First-principles data

Compound; Symmetry; System; Method; Remark; Result; experiment
strontium hafnium selenide; Cmcm; -; r2SCAN+rVV10; -; "D_calc 6.58 g/cm³; energy above the convex hull of competing phases 16 meV per atom; cohesion energy 5.21 eV/atom"; -
iron aluminum germanide FeAl2Ge; P2/m; -; r²SCAN; -; "largest atomic magnetic moment 0.90 Bohr magnetons; μ_0M 0.00 T; absolute DOS spin polarization at E_F 8 %"; -
Sr5As2S2; C2/m; -; r²SCAN; -; "D_calc 3.52 g/cm³; energy above the convex hull of competing phases 85 meV per atom; cohesion energy 4.05 eV/atom"; -
TiSbO2; Cmc21; -; r2SCAN+U+rVV10; -; "D_calc 5.54 g/cm³; energy above the convex hull of competing phases 47 meV per atom; N(E_F) 0.11 per eV per atom"; -
CuFe(BO3)2; R-3; -; r2SCAN+U; -; "shear modulus 102 GPa; Young's modulus (Y) 258 GPa"; -
Bi2SiS5; P-1; -; HSE06+D3; -; theoretical band gap E_g 2.4 eV; -
bismuth tantalum oxide BiTaO5; Cc; -; r²SCAN; -; V/N 13 Å³/atom; -
bismuth iron oxide BiFe3O6; C2/c; -; r2SCAN+U+rVV10; -; magnetic moment per atom 0.0 μB/atom; -
Si8C7ONH; P3m1; -; r²SCAN; -; theoretical lowest direct bandgap 2.65 eV; -
lutetium ruthenium oxide Lu2RuO5; P42/m; NSP calculation; r²SCAN; -; ΔE_f -2.8 eV/atom; -
CaCo3Cu5; P3m1; -; r²SCAN; the magnetic order is undecided; magnetic moment per atom 0.6 μB/atom; -
ZnSi2O5; P21; -; r²SCAN; -; magnetic moment per atom 0.0 μB/atom; -
Bi4As2Te3; P-3m1; start: HSE06; G₀W₀@HSE06 with spin-orbit coupling; -; E_inv (G0W0, negative for inverted bands) -1.02 eV; -
cobalt niobium fluoride CoNbF6; C2/c; -; r2SCAN+U; -; V/N 13 Å³/atom; -
Ba4ZnScOsMoO12; P63mc; -; r2SCAN+U+rVV10; -; "shear modulus 61 GPa; Young's modulus (Y) 160 GPa"; -
potassium lanthanum nickel nitride KLaNiN2; Pmmn; -; r²SCAN; the magnetic order is undecided; "largest atomic magnetic moment 0.17 Bohr magnetons; μ_0M 0.00 T; absolute DOS spin polarization at E_F 0.00 %; energy of the lowest non-ferromagnetic order relative to the ferromagnetic state -2 meV per magnetic atom"; -
gallium tin tantalum sulfide GaSnTaS5; P-3; -; r2SCAN+rVV10; -; ΔE_f -0.8 eV/atom; -
zinc iron indium oxide ZnFeInO4; P21/c; -; r2SCAN+U; -; V/N 12 Å³/atom; -
magnesium thioaluminate; Pna21; -; r2SCANh; -; "theoretical lowest direct bandgap 4.67 eV; D_calc 2.24 g/cm³; energy above the convex hull of competing phases 11 meV per atom"; MgAl2S4 (Pnma): band gap 4.14 eV (single crystal, 300 K, optical energy gap)
intermetallic Rb3Au3Bi2; R-3m; -; r2SCANh; -; theoretical band gap E_g 1.6 eV; -
ThPH; P63/mmc; -; LDA; -; compression modulus 125 GPa; -
CsNiO2; Cmce; -; r²SCAN; -; V/N 19 Å³/atom; -
InNb3O6; P4/mmm; -; r²SCAN; -; ΔE_f -2.3 eV/atom; -
SrTeF6; P-1; -; r²SCAN; -; V/N 16 Å³/atom; -